Simulation summary

r2SCAN+D3(BJ) predicts that C7H7BrN2S [P-1] (at 2 GPa) has a mean atomic volume of 10.3 Å^3/atom. In the lab, C7H7BrN2S (P-1) at ambient pressure shows a volume of 11.90 Å³/atom (100 K, diffraction).
r²SCAN predicts that B2 RhTi has a calculated band-gap energy of 0.00 eV. Experiment gives RhTi (phase not stated) a band gap of 0 eV (a metal, no gap).
PBEsol gives Sr<sub>3</sub>TiSnO<sub>7</sub> [I4mm, no. 107] a hole effective mass (harmonic mean over directions) of 1.398 mₑ.
r2SCAN+rVV10 predicts that In<sub>2</sub>ZrI<sub>6</sub> [R-3, no. 148] has a formation energy from the elements of -1.10 eV per atom.
SevenNet-l3i5 (machine-learned potential) predicts that BiCl6Li2Rb [R-3, #148] has a formation energy from the elements of -1.58 eV per atom.
LDA gives okayamalite (Ca<sub>2</sub>B<sub>2</sub>SiO<sub>7</sub>) (+2% strain applied along the [100] axis) (remark: doubtful) a hole effective mass (harmonic mean over directions) of 6.088 mₑ.
GAM predicts that KAg<sub>2</sub>TlSe<sub>2</sub> [P-3m1, no. 164] has a Hill shear modulus of 11.61 GPa, an E<sub>VRH</sub> of 29.87 GPa, a stiffness matrix element C11 of 55.30 GPa, a stiffness matrix element C12 of 25.96 GPa and a stiffness matrix element C13 of 11.00 GPa.
PET-OMat-S (machine-learned potential) gives HfMoS2Te2 [P-6m2] (remark: doubtful: it includes the strain energy of another functional's geometry) a formation energy from the elements of -0.83 eV per atom.
N12 predicts that CsKNa2Mg4P4 [I4mm] has a formation energy from the elements of -0.45 eV per atom.
PBEsol gives K<sub>2</sub>HgSiTe<sub>4</sub> [I-42m, no. 121] (+0.75% strain applied along the [001] axis) (remark: doubtful) a hole effective mass (harmonic mean over directions) of 0.688 mₑ.
HSE06+BSE predicts that ZnAl<sub>2</sub>O<sub>4</sub> spinel [Fd-3m, no. 227] has a spectral reflectance at 589 nm of 8.252 % and a real part of the complex refractive index at 589 nm of 1.806. When it is measured, the refractive index is 1.805 (at 589 nm).
PBEsol predicts that Zr2Si5C7 [R3m] has a calculated minimum vertical band gap of 0.630 eV.
PBEsol gives Sc<sub>3</sub>Y<sub>2</sub>Ga<sub>2</sub>N<sub>7</sub> [R3m, no. 160] a mean atomic volume of 11.5 Å^3/atom.
WC predicts that Sc<sub>6</sub>Bi<sub>4</sub>SeS [C2, no. 5] (remark: doubtful: it includes the strain energy of another functional's geometry) has a formation energy from the elements of -1.07 eV per atom.
PBEsol gives Ba4SrPbN2Bi2 [Cmmm] (remark: without LO-TO splitting) a top zone-centre optical mode of 309 cm⁻¹.
LDA predicts that Mn<sub>3</sub>WO<sub>6</sub> [R-3, no. 148] (-1.5% strain along the [11-20] axis, no transverse cell relaxation) (remark: not the ground state) has a magnetization M of 1.50 μB/atom.